{"compound": "tetragonal TiNb4Mo5(110) surface", "space_group": "P4/mmm", "system": "6.8 Å film", "method": "hybrid DFT (HSE06)", "vacuum work function [eV]": 4.70}
{"compound": "RuPdO4", "system": "(010) surface slab, about 10 Å thick ({110} on the underlying tetragonal axes), with C for the outermost O", "method": "DFT-PBEsol", "mean NN distance [angstrom]": 1.928, "vertical height h between the lowest and highest atoms [angstrom]": 8.702, "separation between a replacement atom and the closest atom in the rest of the thin film [angstrom]": 1.834}
{"compound": "FeCoNi", "system": "(001) surface slab, about 11 Å thick (on the ordered crystal's own axes), with Al for the outermost Fe", "method": "hybrid DFT (HSE06)", "remark": "doubtful", "density of states within about 0.2 eV of the Fermi energy [states/eV per atom]": 0.255}
{"compound": "Fe2Co3Ni2", "space_group": "C2/m", "system": "(100) surface, 7.7 Å film", "method": "DFT (r2SCAN)", "total magnetic moment per atom [μ_B/atom]": 1.86}
{"compound": "cubic RhAsS(001) surface", "space_group": "P213", "system": "8.6 Å film", "method": "DFT (r2SCAN)", "ionization potential [eV]": 5.13}
{"compound": "NaSr2InBr6", "space_group": "R3", "system": "neutral Br vacancy (site 2 of 2), 30-atom cell, from the pure elements", "method": "hybrid DFT (HSE06)", "ΔEf [eV]": 3.79}
{"compound": "tetragonal V3Cr(110) surface", "space_group": "P4/mmm", "system": "6.2 Å film", "method": "DFT (r2SCAN)", "surface energy γ [J m⁻²]": 2.93}
{"compound": "hexagonal MoCo2(10-10) surface", "space_group": "P63/mmc", "system": "4.0 Å film", "method": "DFT (r2SCAN)", "total magnetic moment per atom [μ_B/atom]": 1.19}
{"compound": "monoclinic VMoAs4", "space_group": "Cm", "method": "r2SCAN+SOC", "remark": "doubtful: it includes the strain energy of another functional's geometry", "formation enthalpy [eV per atom]": -0.36}
{"compound": "Pt3Ga", "system": "(101) film, about 9 Å thick, with Pd for the outermost Pt", "method": "hybrid DFT (HSE06)", "vacuum work function [eV]": 4.88}
{"compound": "Ca5Zn2Al", "space_group": "Fmmm", "system": "neutral Al vacancy, 32-atom cell", "method": "hybrid DFT (HSE06)", "density of states within about 0.4 eV of the Fermi energy [states/eV per atom]": 0.661}
{"compound": "orthorhombic FeAl6", "space_group": "Cmcm", "system": "Co incorporated on the Al sublattice (site 3 of 3), 1 in 24", "method": "TM", "density of states within about 0.4 eV of the Fermi energy [states/eV per atom]": 0.367}
{"compound": "triclinic NbSe2Cl2", "space_group": "P-1", "system": "atomically thin sheet, 1 layer", "method": "HSE12", "ionization potential [eV]": 6.11}
{"compound": "monoclinic Sr2Ru3O8", "space_group": "C2/m", "method": "MACE-MPA-0 (machine-learned potential)", "formation enthalpy [eV per atom]": -1.74}
{"compound": "TiIn", "space_group": "Pmma", "system": "(100) surface, 9.7 Å film", "method": "DFT-PBEsol", "vacuum work function [eV]": 4.28}
{"compound": "rhombohedral HgZn4S3Te2(11-20) surface", "space_group": "R3m", "system": "4.1 Å film", "method": "DFT (r2SCAN)", "surface energy γ [J m⁻²]": 0.21}
{"compound": "Ti10Sn7", "space_group": "P-31m", "system": "Zr substituting for Ti (14-fold site), 1 in 20", "method": "TM", "density of states within about 0.4 eV of the Fermi energy [states/eV per atom]": 0.874}
{"compound": "orthorhombic LaSc2Ga4", "space_group": "Immm", "method": "r2SCAN+SOC", "density of states within about 0.2 eV of the Fermi energy [states/eV per atom]": 0.524}
{"compound": "wurtzite GaP", "system": "Au incorporated on the Ga sublattice, 1 in 18", "method": "HLE16", "theoretical largest spacing between adjacent energy levels near the Fermi level [eV]": 1.774, "theoretical energy gap between occupied and unoccupied states [eV]": 0.000, "experiment": "GaP (wurtzite, P63mc): band gap = 2.13 eV (nanostructure, 4 K)"}
{"compound": "D019 Ni3In", "system": "Zr incorporated on the In sublattice, 1 in 6", "method": "HSE12", "density of states within about 0.4 eV of the Fermi energy [states/eV per atom]": 0.266, "spin polarization P close to the Fermi level [%]": -21.12, "largest single-site spin moment (m_max) [μB]": 0.924}
{"compound": "2H-CuAlO2", "space_group": "P63/mmc", "system": "Ru incorporated on the Al sublattice, 12.5% Ru", "method": "r2SCAN+rVV10", "total magnetic moment per cell [μB]": 1, "largest single-site spin moment (m_max) [μB]": 0.689}
{"compound": "tetragonal YSc4", "space_group": "I4/mmm", "system": "neutral vacant Y site, 25-atom cell, Y-rich", "method": "MACE-MPA-0 (machine-learned potential)", "ΔEf [eV]": 1.34}
{"compound": "MgZnIn", "system": "(11-20) surface slab, about 9 Å thick, with Al for the outermost In", "method": "DFT-PBEsol", "density of states within about 0.2 eV of the Fermi energy [states/eV per atom]": 0.503}
{"compound": "monoclinic Sn6Se2S3", "space_group": "C2", "method": "DFT-PBEsol", "remark": "doubtful: the cell and its end members may not have kept one structure", "excess enthalpy over a mechanical mixture of C2/m Sn6S5 and C2/m Sn6Se5 [meV atom⁻¹]": 7.026}
{"compound": "rhombohedral Ti3N", "space_group": "R-3c", "method": "hybrid DFT (HSE06)", "density of states within about 0.4 eV of the Fermi energy [states/eV per atom]": 0.491}
{"compound": "inverse spinel Mg2TiO4", "space_group": "Imma", "system": "N incorporated on the O sublattice (next to 3 Mg and 1 Ti), 1 in 16", "method": "MACE-MPA-0 (machine-learned potential)", "substitution energy E_sub [eV]": 5.03}
{"compound": "corundum-type In2O3", "space_group": "R-3c", "system": "Au substituting for In, 25% Au", "method": "hybrid DFT (HSE06)", "unit-cell parameter a [angstrom]": 5.508, "lattice parameter c [angstrom]": 14.59, "average nearest-neighbor distance at the 6-coordinate dopant site [angstrom]": 2.209, "relative change in volume per atom [%]": 0.757}
{"compound": "Li4OsH6", "space_group": "R-3c", "system": "Rh substituting for Os, 1 in 4", "method": "vdW-DF-cx", "remark": "doubtful: it includes the strain energy of another functional's geometry", "substitution energy E_sub [eV]": 0.42}
{"compound": "cubic MgIrCoAl", "space_group": "F-43m", "method": "hybrid DFT (HSE06)", "density of states within about 0.4 eV of the Fermi energy [states/eV per atom]": 0.255}
{"compound": "monoclinic Pt5Al", "space_group": "C2/m", "method": "r2SCAN+SOC", "density of states within about 0.2 eV of the Fermi energy [states/eV per atom]": 0.718}
{"compound": "Sr9In3O2", "space_group": "P-3m1", "method": "vdW-DF3-opt1", "density of states within about 0.4 eV of the Fermi energy [states/eV per atom]": 0.823}
{"compound": "monoclinic Y3NiZn2", "space_group": "P2/m", "method": "r2SCAN+rVV10", "theoretical energy band gap [eV]": 0.00}